DFT results

* tetragonal Ru4PdSi5 [P4/mmm]: PET-MAD-S 1.6 (machine-learned potential) volume 12.7 Å³ per atom
* monoclinic Pt3Pd6Tl2Cd [C2/m]: HSE12s volume 16.3 Å³ per atom
* wurtz-kesterite Li2ZnGeSe4: PET-MAD-S 1.6 (machine-learned potential) volume 23.5 Å³ per atom [observed: volume = 23.15 Å³/atom (296 K, diffraction)]
* wurtzite cadmium(II) sulfide [P63mc], uniaxial [0001] strain of +2%: DFT (PBEsol) volume 24.9 Å³ per atom [observed: unstrained CdS (P63mc): volume = 25.12 Å³/atom (diffraction)]
* monoclinic Pb2ZnO2Cl2 [C2/m]: rVV10 volume 20.6 Å³ per atom
* orthorhombic CsKCu2Cd2S4 [Cmm2]: DFT-LDA volume 23.1 Å³ per atom
* HfGe [Pnma]: SCAN+rVV10 volume 17.6 Å³ per atom
* rhombohedral Ba3Lu4O9 [R32]: SevenNet-0 (machine-learned potential) volume 16.4 Å³ per atom [observed: Ba3Lu4O9 (R3): volume = 16.24 Å³/atom (diffraction)]
* MgSnSe2 [R-3m]: PET-OMAD-S (machine-learned potential) volume 23.5 Å³ per atom
* tetragonal AlB2As3 [I-4m2]: r2SCAN meta-GGA volume 16.5 Å³ per atom
* CsLiTeCl6 [P312], at 6 GPa: PET-MAD-S 1.6 (machine-learned potential) volume 25.6 Å³ per atom
* monoclinic La2MoWN6 [Pm]: DFT (PBEsol) volume 12.7 Å³ per atom
* Mg4AsSe2Cl [I4/mmm]: PBE0 volume 20.7 Å³ per atom
* ScInN2 [R3m]: DFT-LDA volume 14.6 Å³ per atom
* tetragonal SrMo2Si2C [P4/mmm]: BLYP volume 17.5 Å³ per atom
* PbP [R3m]: optB88-vdW volume 30.4 Å³ per atom
* monoclinic Cu2Al2S3Te [C2], +1.5% (100) biaxial strain: PET-MAD-S 1.6 (machine-learned potential) volume 20.6 Å³ per atom
* HfTaIn4 [P4/mmm], +2% biaxial strain in the (001) plane: r²SCAN-L volume 23.3 Å³ per atom
* tetragonal iron disilicide, -2.4% (001) biaxial strain: DFT-LDA volume 11.6 Å³ per atom [observed: unstrained FeSi2 (P4/mmm): volume = 12.88 Å³/atom (diffraction)]
* monoclinic RhPt5 [C2/m], uniaxial [100] strain of +1.2%: HSE06 hybrid DFT volume 14.9 Å³ per atom
* Ir5Ag [P4/mmm]: DFT (PBEsol) volume 14.5 Å³ per atom
* LaIrAs [I41md], -2% biaxial strain in the (100) plane: HSE06 hybrid DFT volume 21.6 Å³ per atom
* tetragonal yttrium oxytelluride (Y2O2Te) [I4/mmm]: r2SCAN meta-GGA volume 19.2 Å³ per atom
* monoclinic sodium hafnate (Na2HfO3) [C2/c]: r²SCAN+D3(BJ) volume 14.5 Å³ per atom